formula  space group  case  functional  formation energy from the elements [eV/atom]  expt.
AgCd2InS4  Pmn2_1  -  r2SCAN+rVV10  -0.67  -
La2MgSnO6  R-3  -  HSE06  -2.87  -
Ba2TaO4  I4/mmm  no spin  r2SCAN  -3.06  -
Sc4HfN5  I4/m  no spin  r2SCAN  -2.19  -
As3Te4  R-3m  -  r2SCAN+D4  0.08  -
Zr5SiSb3  P6_3/mcm  -  r2SCAN  -0.90  -
Ca2(O2)F2  P-3m1  -  r2SCAN+rVV10  -3.17  -
BaAc5Se8  I-4  -  r2SCAN+rVV10  -2.37  -
β-tin  I4_1/amd  -  r2SCAN  0.13  Sn (grey tin, Fd-3m): formation enthalpy -0.0217 eV/atom (298 K, relative to white tin)
PdAg  P4/nmm  -  r2SCAN  -0.05  -
danburite (CaSi2B2O8)  -  -  r2SCAN  -2.99  -
IrCu2  P-3m1  -  r2SCAN  0.05  -
Ag2SiSe3  P2_1/c  -  r2SCAN  -0.34  -
Zn7Ni8TiO16  R-3m  -  r2SCAN+U  -1.45  -
ordered Mg0.5Hg0.5S  I-42d  -  r2SCAN+rVV10  -0.92  -
YBi17In6O36  P1  -  r2SCANh  -1.44  -
NaGe3P3  Pmc21  -  r2SCAN  -0.22  -
Mg6Pb2Si  Immm  -  r2SCAN  -0.17  -
Sc6MgRu5  Immm  -  r2SCAN  -0.52  -
potassium ferrite (KFeO2)  Immm  -  r2SCAN+U  -1.68  KFeO2 (Pbca): formation enthalpy -691 kJ/mol (298 K, thermochemical tables)
V4Al2CN  P-3m1  -  r2SCAN  -0.74  -
NbCoB2  Pnma  -  PBEsol  -0.70  -
Rb2TcBr4Cl2  I4/mmm  -  r2SCAN+rVV10  -1.46  -
Ag3AuS2  R-3m  -  r2SCAN  -0.10  -